First-principles data

At the r2SCAN level, the (10-10) surface of FeAl6Si2 (P-62m) (5.8 Å film) shows a mean NN distance of 2.498 angstrom, a film thickness measured between the outermost atomic centers of 4.107 angstrom and a minimum atomic pair distance r_min of 2.453 angstrom.
According to HSE06, neutral antisite Ti on the Cr sublattice in Cr₂O₄Ti (C2/c) (calculated in a cell of 28 atoms) has a mean outward relaxation of the nearest neighbours around the defect of 0.022 angstrom and a maximum host-atom displacement Δr_max of 0.068 angstrom.
According to HSE06, the Al₂B₂P₃Sb (112̄0) surface (R3m) (9.1 Å thick film) (remark: doubtful: it includes the strain energy of another functional's geometry) has an E_surf of 0.8 J/m^2.
According to HISS, As₂BaCaCd (Cmc2₁) has an electron band mass of 0.33 mₑ.
According to MACE-MPA-0 (machine-learned potential), Co₂NiTa (R3̄m) has a formation energy of -0.3 eV per atom.
According to PBEsol+DMFT, AlNiO₄ (Pmmm) has a largest screened d-shell local moment in the paramagnetic phase of 0.078 μB, a highest instantaneous on-site magnetic moment of the d electrons of 1.218 μB and a quasiparticle mass enhancement of 1.046.
At the vdW-DF-cx level, GaNOZn (Pmc2₁) shows a V/N of 12 Å³/atom.
According to AM05, HfNb₁₁ (Cmmm) has a DOS near EF (about ±0.4 eV) of 1.422 states/eV per atom.
According to HSE12s, Cu₂Pt (P3̄m1) has a DOS near EF (about ±0.2 eV) of 0.260 states/eV per atom.
At the OFR2 level, a film with its surfaces parallel to the (100) planes of Co₂PtSi₂ (film thickness ~13 Å, plane indexed on the ordered lattice, Ni replacing the outermost Co atoms) shows a DOS near EF (about ±0.2 eV) of 0.651 states/eV per atom.
According to HSE06, the Ba₂In₄IrPd (110) surface (Amm2) (9.8 Å thick film) has a DOS near EF (about ±0.2 eV) of 0.477 states/eV per atom.
At the HSE12s level, a film with its surfaces parallel to the (001) planes of InPd (≈10 Å thick, In → Cd substitution at the outermost In sites) shows a DOS near EF (about ±0.2 eV) of 0.285 states/eV per atom.
At the PET-OMAD-S (machine-learned potential) level, a neutral missing Pd atom (site 2 of 2) in AgBPd₂ (R3m) (28-atom supercell, referenced to the pure elements) shows a formation energy of 2.1 eV.
According to MACE-MPA-0 (machine-learned potential), Ir substituting for Co in Mn2CoZn (P4mm) (1 in 8) has a substitution energy E_sub of -0.4 eV.
At the r2SCAN level, a Pt-for-Co substitution in Co₄Fe₃Ge (P4/mmm) (on 1 of 16 sublattice sites) shows a DOS near EF (about ±0.4 eV) of 0.392 states/eV per atom, a spin polarization ratio near the Fermi energy of -25.66 %, a total spin magnetic moment of the cell of 63.07 μB and a maximum spin magnetic moment on a single atom of 3.195 μB.
According to optB88-vdW, a Sc-for-W substitution in O₆Ti₂W (C222) (on 1 of 4 sublattice sites) (remark: doubtful: it includes the strain energy of another functional's geometry) has a substitution energy E_sub of -6.5 eV.
At the PBEsol level, the ReSiTa (101̄0) surface (P6̄2m) (11.8 Å thick film) shows a work function Φ of 4.6 eV.
According to r2SCAN, the barytocalcite BaC₂CaO₆ (010) surface (10.4 Å thick film) has a CBM depth below vacuum of 1.5 eV.
According to MGGAC, the In₄RhSc₅ (101) surface (P4/mmm) (12.5 Å thick film) (remark: doubtful) has a work function Φ of 3.6 eV.
According to PET-OMat-S (machine-learned potential), the F₆InMnV (112̄0) surface (P312) (5.5 Å thick film) has an E_surf of 0.3 J/m^2.
At the vdW-DF level, a Mn-for-W substitution in D019 Ir₃W (25% Mn-doped) shows a DOS near EF (about ±0.4 eV) of 0.647 states/eV per atom, a spin polarization ratio near the Fermi energy of 26.75 %, a total spin magnetic moment of the cell of 3.233 μB and a maximum spin magnetic moment on a single atom of 3.268 μB.
According to LDA, V3CrRu4 (Im-3m) has a total magnetic moment per atom of 0.4 μ_B/atom.
At the HSE06 level, the CoCuNi₂ (110) surface (P4/mmm) (3.5 Å thick film) (remark: doubtful: it includes the strain energy of another functional's geometry) shows an E_surf of 1.6 J/m^2.
According to r2SCAN, Ta2Mo2SSe6I (Pm) (close pair) (remark: doubtful: it includes the strain energy of another functional's geometry) has a pair interaction energy (negative = attractive) of 0.237 eV.
According to HSE03, BPd₃ (Pnma) has a DOS near EF (about ±0.4 eV) of 0.291 states/eV per atom.
According to WC, CdP₂Sn chalcopyrite has a calculated largest eigenvalue gap in the neighborhood of the Fermi level of 0.325 eV and a calculated HOMO-LUMO gap of 0.325 eV. In experiments on CdP2Sn (I-42d), the band gap is 1.17 eV.
At the r2SCAN level, the CoIn₂ (100) surface (Fddd) (7.7 Å thick film) shows a mean NN distance of 2.534 angstrom and a film thickness measured between the outermost atomic centers of 6.714 angstrom.
At the vdW-DF-cx level, Y2PdGa2 (C2/m) shows a DOS near EF (about ±0.4 eV) of 0.749 states/eV per atom.
According to r2SCAN, an Ag-for-Zn substitution in PdPt₂Zn₄ (I4/mmm) (on 1 of 16 sublattice sites) has a substitution energy E_sub of 0.9 eV.
According to r2SCAN, a Nb-for-Ti substitution (13-fold site) in CIn₂Ti₄ (I4₁/amd) (on 1 of 16 sublattice sites) has a unit-cell parameter a of 4.202 angstrom, a c-axis lattice parameter of 25.89 angstrom, an average distance from the impurity site to its closest neighbour of 2.218 angstrom and a per-atom volume change ΔV/V0 of 0.194 %.
At the HISS level, Au₄Pd₂Sr (I4/mmm) shows a DOS near EF (about ±0.2 eV) of 0.225 states/eV per atom.
At the r2SCAN level, a B-for-C substitution in C₄CoLiO₄ (P4̄3m) (12.5% B-doped) shows a unit-cell parameter a of 5.549 angstrom, an average distance from the impurity site to its closest neighbour of 1.231 angstrom and a per-atom volume change ΔV/V0 of -0.895 %.